At the PBE+D3(BJ) level, the (0001) face of akimotoite (MgSiO3) (film 9.2 angstroms in thickness) shows a surface energy σ of 1.50 J/m2.

At the r2SCAN+D3(BJ)-ATM level, Cu at the Zn position (Cu_Zn) (site 2 of 2) in Zn2InAl3O8 (Cm) (1 of 4 replaced) (remark: doubtful: it includes the strain energy of another functional's geometry) shows a substitution energy of 2.62 eV.

According to DFT (PBE), the KAgIn2Se2 (11-20) surface (P-3m1) (film 6.1 angstroms in thickness) has a surface energy σ of 0.24 J/m2.

At the DFT (r2SCAN) level, the (111) surface of PdSe2 (Pa-3) (11.0 Å film) (remark: doubtful: it includes the strain energy of another functional's geometry) shows a surface energy σ of 0.73 J/m2.

Experiment gives ZnS (P63mc) a band gap of 3.85 eV (4H). According to DFT (PBE), 4H-ZnS (P63mc) has a calculated E_gap of 2.05 eV.

At the MACE-MPA-0 (machine-learned potential) level, ZrIn2N3 (Immm) shows an incompressibility of 139 GPa.

At the vdW-DF-cx level, Nb at the Zr position (Nb_Zr) in ZrTi2N3 (C2/m) (1 of 5 replaced) shows a mean density of states in a window of roughly ±0.4 eV centred on EF of 0.425 states/eV per atom.

At the PET-OMAD-S (machine-learned potential) level, ZrWN2 (P-6m2) shows a formation energy per atom of -0.93 eV per atom.

Measurements on ZnSnO3 (R-3) find an optical gap of 3.7 eV (at an unstated temperature, by optical absorption). At the hybrid DFT (HSE06) level, ilmenite-type ZnSnO3 (R-3) shows a calculated E_gap of 3.28 eV.

At the MACE-MPA-0 (machine-learned potential) level, Sc2GaAlO6 (R3) shows a G_Hill of 87.38 GPa, an isotropic Young's modulus in the Voigt–Reuss–Hill (VRH) scheme of 224.7 GPa, a second-order elastic constant C11 of 336.1 GPa, a second-order elastic constant C12 of 156.0 GPa, a second-order elastic constant C13 of 97.02 GPa and a second-order elastic constant C33 of 240.9 GPa.

At the RPBE level, a (100) thin film of Fe2Co5 (roughly 8 Å in thickness, a {310} face of the cubic parent, outermost iron substituted with manganese) shows a WF of 3.42 eV.

According to PBE+D3(BJ), an isolated sheet of BiSb3Se3Te3 (Cm) (2L) (remark: doubtful) has an electron affinity χ of 4.91 eV.

According to rev-vdW-DF2, WMoO6 (Pm) (remark: doubtful: it includes the strain energy of another functional's geometry) has a formation energy per atom of -2.15 eV per atom.

According to PET-OMat-S+D3(BJ) (machine-learned potential), ZnAlInSe4 (I-4) has a G_Hill of 22.17 GPa, an isotropic Young's modulus in the Voigt–Reuss–Hill (VRH) scheme of 56.01 GPa, a second-order elastic constant C11 of 58.69 GPa, a second-order elastic constant C12 of 36.14 GPa, a second-order elastic constant C13 of 28.35 GPa and a second-order elastic constant C33 of 53.38 GPa.

At the DFT (r2SCAN) level, Sn at the Sb position (Sn_Sb) in In4P2AsSb (P-42m) (1 of 4 replaced) (remark: doubtful) shows a substitution energy of 1.22 eV.

According to PET-OMAD-S (machine-learned potential), a neutral Ti vacancy (Vac_Ti) (site 1 of 3) in Ti5V3Si8 (Cmmm) (relative to the pure elements, supercell of 32 atoms) has an energy of formation of 1.36 eV.

At the DFT (PBE) level, Mo at the Ti position (Mo_Ti) in TiCoNiSi3 (R3m) ((0001) biaxial strain ε∥ = -1% (ordered-cell indexing), 1 of 4 sublattice sites) shows a cell parameter a of 3.802 Å, a lattice parameter c of 19.63 Å, an average distance from the dopant site to its 10 nearest neighbors of 2.597 Å and a change in average atomic volume of -0.418 %.

At the r2SCAN+SOC level, the Zr3Te2S (10-10) surface (R32) (film 7.4 angstroms in thickness) (remark: doubtful: it includes the strain energy of another functional's geometry) shows a surface energy σ of 1.08 J/m2.

At the PBEsol+D3 level, the (010) surface of GeSi2N4 (P21/m) (7.4 Å film) shows an IP of 5.76 eV.

According to DFT (PBE), the (11-20) surface of Zr2Pt2GeSi (R3m) (4.4 Å film) has an IP of 3.90 eV.

According to DFT (PBEsol), the MgPb (100) surface (C2/m) (film 21.9 angstroms in thickness) has a calculated E_gap of 0.00 eV.

According to DFT (r2SCAN), the (010) surface of NbW2SiGe5 (Cm) (9.3 Å film) has a mean density of states in a window of roughly ±0.2 eV centred on EF of 0.637 states/eV per atom.

According to HSE06@PBE, the (100) surface of θ-Al2O3 (C2/m) (5.8 Å film) has an IP of 8.37 eV.

According to DFT (PBEsol), wurtzite LiF (P63mc) has a cell parameter a of 3.098 Å and a lattice parameter c of 4.801 Å.